crystal, symmetry, system, functional, remark, result, experimental value
MnFeZn4, "P4/mmm, tetragonal", [100] axis strained uniaxially by +0.8%, PBEsol+DMFT, -, computed band gap 0.00 eV, -
SrPtCuZn, "R3m, rhombohedral", [1-100] axis strained uniaxially by +0.8%, PET-OMat-S (machine-learned potential), -, lowest optical phonon at the zone centre (negative if imaginary) 65.40 cm⁻¹, -
Cd2MgSe2Te, "Immm, orthorhombic", in the Pb2MgSe2Te lattice, SevenNet-0 (machine-learned potential), without LO-TO splitting, highest zone-center phonon frequency 112 cm⁻¹, -
La2FeZnO6, "R-3, rhombohedral", at a pressure of 20 GPa, DFT (PBEsol), -, change in volume -8.717 %, -
D022 TaAl3, -, -, PET-OMat-S (machine-learned potential), -, volume 16.0 Å³ per atom, "volume 15.75 Å³/atom (293 K, diffraction)"
PtGe3S4Se2Te2, "P1, triclinic", -, B3PW91, doubtful, computed smallest direct gap 1.118 eV, -
Ba3HfSnPbO9, "P3m1, trigonal", -, TASK, doubtful, hole mass (harmonic mean over directions) 1.227 m_e, -
Mg4Au4Al3Ga, "P-43m, cubic", -, r2SCAN meta-GGA, -, density 7.245 g/cm³; mean distance to the nearest neighbour 2.672 Å; lattice constant a 6.192 Å; mean distance from Ga to its 4 nearest neighbours 2.709 Å; mean distance from Al to its 4 nearest neighbours 2.672 Å, -
Re4S4Te3Se, "R3m, rhombohedral", -0.5% equibiaxial strain in (0001), r2SCAN meta-GGA, without LO-TO splitting, highest zone-center phonon frequency 459 cm⁻¹, -
ZrInZn2, "P4/mmm, tetragonal", -, DFT-LDA, doubtful, mean Fermi velocity 5.964 10⁵ m/s, -
NaSbSSe, "R3m, rhombohedral", -, DFT (PBEsol), -, mean electron effective mass 0.18 electron masses, -
NaLiH4O2BrI, Pm, -, r2SCAN meta-GGA, -, formation energy -1.32 eV per atom, -
ZrMo2S8, "C2/m, monoclinic", -, HSE06+D3(BJ), -, formation energy -0.61 eV per atom, -
Al5AsSb4, R3m, +0.75% shear strain between [0001] and [11-20], HSE06 hybrid DFT, -, computed smallest direct gap 1.113 eV; energy relative to the unstrained cell 0.151 meV/atom; shear stress 0.229 GPa, -
MgLaAuGe2, "I-4m2, tetragonal", -, HSE06 hybrid DFT, -, formation energy -0.69 eV per atom, -
Ni3S, "Cmcm, orthorhombic", -, DFT (PBEsol), without LO-TO splitting, highest zone-center phonon frequency 444 cm⁻¹, -
CaSnF6, "Fm-3m, cubic", -, DFT (PBEsol), without LO-TO splitting, highest zone-center phonon frequency 612 cm⁻¹, -
Y2Co2RhSi, "C2/m, monoclinic", -, vdW-DF-cx, -, density of states within about 0.2 eV of the Fermi level 0.801 states/eV per atom, -
TiMoS4, "R3m, rhombohedral", [1-100] axis strained uniaxially by -2.4%, BEEF-vdW, -, "density of states within about 0.2 eV of the Fermi level 0.226 states/eV per atom; energy relative to the unstrained cell 5.541 meV/atom; uniaxial stress, positive in tension -3.590 GPa", -
Fr2Rb6Te3Se, Fmm2, -, PET-MAD-S 1.6 (machine-learned potential), -, shear modulus (Hill average) 5.16 GPa; Young's modulus (Hill average) 13.59 GPa; highest zone-centre vibration of the computed cell 97.10 cm⁻¹; energy of mixing from FrRb3Te2 and FrRb3Se2 in the P-4m2 structure 4.697 meV/atom; Poisson's ratio (Hill average) 0.318; longitudinal speed of sound in a polycrystal 2.256 km/s, -
wurtzite ZnS, "P63mc, hexagonal", [1-100] axis strained uniaxially by +2.25%, r2SCAN meta-GGA, -, "energy relative to the unstrained cell 2.841 meV/atom; uniaxial stress, positive in tension 2.190 GPa", -
Fr2NbOF5, "I4mm, tetragonal", [100] axis strained uniaxially by -1.5%, r2SCAN meta-GGA, without LO-TO splitting, highest zone-center phonon frequency 889 cm⁻¹, -
Ti2Sn3S7Se3, "P3m1, trigonal", [11-20] axis strained uniaxially by -0.75%, r2SCAN+D3(BJ), doubtful, "energy relative to the unstrained cell 0.499 meV/atom; uniaxial stress, positive in tension -0.956 GPa", -
V5Au, "Cmmm, orthorhombic", -, r2SCAN meta-GGA, without LO-TO splitting, highest zone-center phonon frequency 295 cm⁻¹, -
LaHg3Al, "I4mm, tetragonal", -, MACE-MPA-0 (machine-learned potential), -, formation energy -0.32 eV per atom, -
fct CoPt, -, [001] axis strained uniaxially by +1%, optB88-vdW, -, volume 13.5 Å³ per atom, unstrained CoPt (P4/mmm): volume 13.34 Å³/atom (diffraction)
CsSnH2Br, "Cm, monoclinic", -, PET-MAD-S 1.6 (machine-learned potential), without LO-TO splitting, highest zone-center phonon frequency 1617 cm⁻¹, -
D019 MoIr3, -, -, DFT (PBEsol), -, density of states within about 0.4 eV of the Fermi level 0.628 states/eV per atom, -
MnNb2O6, "C2/m, monoclinic", -, CHGNet 0.3.0 (machine-learned potential), -, volume 13.2 Å³ per atom, MnNb2O6 (Pbcn): volume 11.73 Å³/atom (diffraction)
Zr4N2TeSe, "P-6m2, hexagonal", -, r2SCAN meta-GGA, -, density 7.375 g/cm³; mean distance to the nearest neighbour 2.453 Å; lattice constant a 3.512 Å; lattice constant c 12.63 Å; mean distance from the N site to its 6 nearest neighbours 2.311 Å, -
TiIrCoAl, "F-43m, cubic", at a pressure of 16 GPa, DFT (PBEsol), -, mean Fermi velocity 3.226 10⁵ m/s; largest spin moment on one atom 0.869 μB, -
Cu2IrGa, "P4/mmm, tetragonal", -, HSE06 hybrid DFT, without LO-TO splitting, highest zone-center phonon frequency 231 cm⁻¹, -